Calculated properties

At the PBE+U level, Hg$_2$CoF$_6$ (Pnnm) shows a magnetic moment of 0.3 μB/atom.
According to PBEsol, MgFeF4 (Cmmm) has a magnetic moment of 0.7 μB/atom.
At the HSE06 level, PbRuO$_3$ (Pm$\bar{3}$m) (external pressure of 2.5 GPa) shows a magnetic moment of 0.4 μB/atom.
At the r2SCAN+rVV10 level, ReSTe (P$\bar{6}$m2) shows a magnetic moment of 0.2 μB/atom.
According to PBEsol, CrFePtAu (Pmm2) has a magnetic moment of 0.0 μB/atom.
According to r²SCAN, Li$_4$SbVO$_6$ (C2/c) has a magnetic moment of 0.2 μB/atom.
According to PBEsol, LaGdB$_{12}$ (Fm$\bar{3}$m) (uniaxial [110] strain of +1%) has a magnetic moment of 0.5 μB/atom.
At the PBEsol level, ZrVS4 (Pc) (spins ferromagnetic) shows a magnetic moment of 0.2 μB/atom.
At the PBE level, CaPdCoAs2 (I-4m2) shows a magnetic moment of 0.0 μB/atom.
At the LDA level, ZrTi$_2$VS$_8$ (P2/m) shows a magnetic moment of 0.1 μB/atom.
According to PBE, HfNi12Al3 (P4/mmm) has a magnetic moment of 0.1 μB/atom.
At the LDA level, Mn$_5$FeGe$_2$ (Amm2) ([100]–[010] shear strain: +1.5%) shows a magnetic moment of 1.2 μB/atom.
According to r²SCAN, K$_2$CrVF$_{10}$ (Pmc2$_1$) has a magnetic moment of 0.2 μB/atom.
At the PBEsol level, CoNi$_3$ (I4/mmm) shows a magnetic moment of 0.9 μB/atom. In experiments on CoNi3 (alloy, Fm-3m), the saturation moment per atom is 0.9625 μB (magnetic induction).
According to PBE, goethite (HFeO$_2$) ((010)-plane biaxial strain: +3%) has a magnetic moment of 0.0 μB/atom.
At the optB86b-vdW level, Cs$_2$MoNaF$_6$ (Fm$\bar{3}$m) ((111)-plane biaxial strain: -2.4%) shows a magnetic moment of 0.3 μB/atom.
According to HSE06, Hf2VTiO8 (Pmm2) has a magnetic moment of 0.1 μB/atom.
According to SCAN, Pb$_2$FeNbO$_6$ (P4/mmm) ((001)-plane biaxial strain: +1.6%) has a magnetic moment of 0.5 μB/atom.
At the LDA level, Co2FeAl (Cmmm) shows a magnetic moment of 1.2 μB/atom. As measured, Co2FeAl (Fm-3m) has a saturation moment per atom of 1.175 μB (polycrystal, 10 K, M-H loop).
At the PBE level, TiVS$_4$ (P$\bar{3}$m1) shows a magnetic moment of 0.1 μB/atom.
According to PBE, ordered Sr$_{0.5}$Ca$_{0.5}$RuO$_3$ (I$\bar{4}$2m) ((001)-plane biaxial strain: -1.2%) has a magnetic moment of 0.4 μB/atom.
At the HSEsol level, Sb2TiAlO6 (#25) (P = 7.5 GPa) shows a magnetic moment of 0.1 μB/atom.
According to PBE, Fe9Au2Ga10 (C2/m) has a magnetic moment of 0.9 μB/atom.
According to HSE06, NiNbO$_4$ (P2/c) (at the lattice parameters of FeNbO$_4$) has a magnetic moment of 0.2 μB/atom.
According to PBE, Y2Ni12As7 (P-6) has a magnetic moment of 0.0 μB/atom.
According to LDA, MnPS$_3$ (C2/m) ((001)-plane biaxial strain: +1%) has a magnetic moment of 0.0 μB/atom.
At the PBE+U level, ZnCrNiO$_4$ (Imma) shows a magnetic moment of 0.6 μB/atom.
At the PBEsol level, a two-dimensional crystal of CoBr$_2$ (biaxially strained in plane by +3%) shows a magnetic moment of 1.0 μB/atom.
According to PBEsol, ordered Ta$_{0.5}$Nb$_{0.5}$Co$_2$ (P$\bar{6}$m2) (+2.4% equibiaxial strain in (0001), other strain components zero) (remark: doubtful) has a magnetic moment of 0.4 μB/atom.
At the LDA level, VSe2 (R3m) shows a magnetic moment of 0.1 μB/atom.
According to LDA (VWN), CoPd (R$\bar{3}$m) has a magnetic moment of 1.1 μB/atom. Experiment gives CoPd (phase not stated) a saturation moment per atom of 1.16 μB.
According to PBE+U, Ni2FeNbO6 (R3) has a magnetic moment of 0.5 μB/atom.